Crystal, Symmetry, System, measured, Method, Result
Y2RuFeSi2, "P-4m2, tetragonal", "Pb-for-Si substitution (Pb_Si), 1 in 8", -, r2SCAN, lattice constant a 4.168 Å; lattice constant c 6.565 Å; mean distance from the doped site to its 4 nearest neighbours 2.686 Å; change in volume per atom 3.219 %
Sc2TiSnN, "P4/mmm, tetragonal", "O-for-N substitution (O_N), 1 in 6", -, r2SCAN, lattice constant a 4.503 Å; lattice constant c 4.101 Å; mean distance from the doped site to its 6 nearest neighbours 2.202 Å; change in volume per atom -0.019 %
Bi2STeCl2, "P3m1, trigonal", "O-for-Cl substitution (O_Cl) (site 1 of 2), 1 in 8", -, r2SCAN+D3(BJ), lattice constant a 4.081 Å; lattice constant c 12.46 Å; mean distance from the doped site to its 3 nearest neighbours 2.266 Å; change in volume per atom -1.957 %
orthorhombic AgCNS, "Pnnm, orthorhombic", -, "a = 7.043, b = 11.219, c = 4.083 Å (diffraction, on the paper's own axes)", PBEsol, lattice constant a 6.886 Å; lattice constant b 11.23 Å; lattice constant c 4.090 Å
chalcopyrite silver indium selenide, "I-42d, tetragonal", "Si-for-In substitution (Si_In), 1 in 10", -, r2SCAN, lattice constant a 6.129 Å; lattice constant c 11.86 Å; mean distance from the doped site to its 4 nearest neighbours 2.323 Å; change in volume per atom -0.844 %
HfVCo4, "F-43m, cubic", -, -, PBEsol, lattice constant a 6.612 Å
PtNiS4, "P-1, triclinic", -, -, r2SCAN+D3(BJ), lattice constant a 3.467 Å; lattice constant b 5.968 Å; lattice constant c 6.009 Å; density 6.210 g/cm³; mean distance to the nearest neighbour 2.288 Å; mean distance from Ni to its 6 nearest neighbours 2.280 Å
Ba3SiO, "Imma, orthorhombic", "H-for-O substitution (H_O), 1 in 6", -, r2SCAN, lattice constant a 7.592 Å; lattice constant b 10.82 Å; lattice constant c 7.579 Å; mean distance from the doped site to its 6 nearest neighbours 2.848 Å; change in volume per atom 0.873 %
SrCaNF, "R3m, rhombohedral", "Br-for-F substitution (Br_F), 1 in 13", -, r2SCAN, lattice constant a 3.662 Å; lattice constant c 18.16 Å; mean distance from the doped site to its 6 nearest neighbours 2.893 Å; change in volume per atom 3.075 %
Bi4Sb2SeTe8, -, sheet, -, PBEsol, lattice constant a 4.287 Å; lattice constant b 11.35 Å; height between the outermost atoms 7.343 Å
TaNbNi2Si4, P4mm, -, -, PBEsol, lattice constant a 3.550 Å; lattice constant c 8.567 Å; density 7.744 g/cm³; mean distance to the nearest neighbour 2.437 Å; mean distance from Ta to its 12 nearest neighbours 2.736 Å
orthorhombic copper germanium selenide, -, "Cd-for-Ge substitution (Cd_Ge), 1 in 5", -, r2SCAN, lattice constant a 3.935 Å; lattice constant b 11.83 Å; lattice constant c 5.610 Å; mean distance from the doped site to its 4 nearest neighbours 2.621 Å; change in volume per atom 0.878 %
WMo2O6, "P4_2/mnm, tetragonal", -, -, r2SCAN, lattice constant a 4.931 Å; lattice constant c 8.114 Å; density 7.943 g/cm³; mean distance to the nearest neighbour 1.961 Å; shortest distance between two atoms 1.927 Å
VAl5, "P6_322, hexagonal", -, -, r2SCAN, lattice constant a 4.855 Å; lattice constant c 8.839 Å; density 3.420 g/cm³; mean distance to the nearest neighbour 2.735 Å; shortest distance between two atoms 2.731 Å
In6P2AsSb3, "Pm, monoclinic", -, -, r2SCAN, lattice constant a 7.691 Å; lattice constant b 4.427 Å; lattice constant c 10.85 Å
W3MoS3Te5, P1, -, -, r2SCAN+rVV10, lattice constant a 3.390 Å; lattice constant b 5.869 Å; lattice constant c 14.15 Å